First-principles data

Task: estimate the SCAN result for B1 NbC.
Answer: average volume per atom 11 Å³ per atom
In the lab, it shows a volume of 11.16 Å³/atom (diffraction).

Task: estimate the DFT-PBEsol result for MoCoAgCu in F4̄3m, No. 216.
Answer: net magnetic moment μ 0.2 μB per atom

Task: estimate the GW (G0W0@LDA) result for zinc-blende AlP (biaxially strained by -1.6% in the (110) plane).
Answer: computed bandgap energy 2.2 eV
In experiments on unstrained AlP (F-43m), the band gap is 2.45 eV (300 K, indirect absorption edge).

Q: What does DFT-r2SCAN give for ordered In₀.₅Sc₀.₅N in P3m1, No. 156 (remark: doubtful)?
A: The m_h* (harmonic average over directions) is 0.574 m₀.

Q: What does DFT-HSE06 give for rock-salt CaSe in Fm-3m?
A: The computed bandgap energy is 2.9 eV.
In the lab, it shows a band gap of 3.85 eV.

Q: What does HSE06@PBE give for ZnO in F-43m (+0.75% biaxial strain in the (001) plane)?
A: The computed bandgap energy is 2.4 eV.
As measured, unstrained ZnO (zinc blende, F-43m) has a band gap of 3.27 eV.

Task: estimate the DFT-r2SCAN result for B2 PdCu (at 5 gigapascals).
Answer: computed bandgap energy 0.0 eV
Experimentally, PdCu (Pm-3m) at ambient pressure has a band gap of 0 eV (metallic, no gap).

Q: What does DFT-PBEsol give for Ta6SnSb in Pm-3 (remark: doubtful: the cell and its end members may not have kept one structure)?
A: The excess enthalpy over a mechanical mixture of Pm3̄n Ta₃Sb and Pm3̄n Ta₃Sn is -4.452 meV atom⁻¹.